First-principles data

1. Pd₃Ag (R3̄m, #166): r2SCAN+SOC density of states within about 0.4 eV of the Fermi level 0.907 states/eV per atom
2. ordered Al₀.₅In₀.₅P₀.₂₅As₀.₂₅Sb₀.₅ (Cm, #8), -1.5% uniaxial strain parallel to [100]: BEEF-vdW computed band gap 0.00 eV
3. RbCrTeS (Cm, #8): optB86b-vdW+U computed band gap 0.65 eV
4. LaGaOTe₂ (Pca2₁, #29), lattice fixed to that of LaGaOSe₂: DFT-HSE06 computed band gap 0.51 eV
5. HfPt (P4/nmm, #129): DFT-PBEsol density of states within about 0.4 eV of the Fermi level 0.801 states/eV per atom
6. HfIn2Zn (I-4m2): PET-OMat-S (machine-learned potential) bulk modulus 79 GPa
7. Si2GeSn (Fmm2), +0.5% uniaxial strain along [001]: DFT-PBEsol energy relative to the unstrained cell 0.145 meV/atom, uniaxial stress, positive in tension 0.427 GPa
8. MgPtAgIn (F4̄3m, #216): WC density of states within about 0.2 eV of the Fermi level 0.295 states/eV per atom, mean Fermi velocity 11.53 10⁵ m/s
9. Zr4TeSe7 (P3m1): r2SCAN+rVV10 (remark: doubtful: it includes the strain energy of another functional's geometry) formation energy -1.50 eV per atom
10. Sc2ZnAl3 (R-3m), +1.5% biaxial strain in the (0001) plane: AM05 density of states within about 0.2 eV of the Fermi level 0.738 states/eV per atom, energy relative to the unstrained cell 5.012 meV/atom, mean in-plane stress, positive in tension 3.060 GPa
11. CaGaP (P4/nmm, #129): DFT-HSE06 computed band gap 0.00 eV
12. RbAsCl₃F (P1, #1): SCAN0 computed band gap 5.59 eV
13. Ti₂Mo₂Cu (I4/mmm, #139): PET-OMat-S (machine-learned potential) lowest optical phonon at the zone centre (negative if imaginary) 126.0 cm⁻¹
14. Sr₂BiTaO₆ (C2/m, #12): HSEsol computed band gap 3.32 eV
15. HfZrPtTe4S2 (Cm): rVV10 volume 28.1 Å³ per atom
16. SnAs₄Se₇ (P3̄m1, #164), lattice fixed to that of SnSb₄Se₇: rVV10 density of states within about 0.4 eV of the Fermi level 0.313 states/eV per atom
17. A15 V₃Au (Pm3̄n, #223): r2SCAN+SOC volume 14.1 Å³ per atom; vs experiment: V3Au (Pm-3m): volume 15.57 Å³/atom (diffraction)
18. KTlH₂Br₄ (I422, #97): MS1 formation energy -0.83 eV per atom
19. NaAsS₂ (Pm, #6), lattice fixed to that of NaSbS₂: B1WC computed smallest direct gap 1.147 eV; vs experiment: unstrained NaAsS2 (P21/c): band gap 2.23 eV
20. LaZnGa (Imm2): DFT-PBEsol longitudinal speed of sound in a polycrystal 4.110 km/s, transverse speed of sound in a polycrystal 2.460 km/s, elastic Debye temperature 291.0 K
21. Cd4MgS5 (R3m): DFT-r2SCAN lowest optical phonon at the zone centre (negative if imaginary) 29.99 cm⁻¹, mean lattice thermal conductivity at 300 K 9.741 W/(m K), lattice thermal conductivity across the c axis at 300 K 10.94 W/(m K), lattice thermal conductivity along the c axis at 300 K 7.351 W/(m K), mean lattice thermal conductivity at 300 K with a single isotope of each element 10.09 W/(m K)
22. Sc2Co3Ga (R-3m): DFT-PBEsol elastic constant C33 254.9 GPa, elastic constant C44 51.17 GPa, Poisson's ratio (Hill average) 0.319, longitudinal speed of sound in a polycrystal 5.962 km/s, transverse speed of sound in a polycrystal 3.074 km/s, elastic Debye temperature 429.1 K
23. RbInS₂ (I4/mcm, #140): PET-OMAD-S (machine-learned potential) bulk modulus 24 GPa
24. ZrIn2 (Fddd): DFT-HSE06 computed band gap 0.00 eV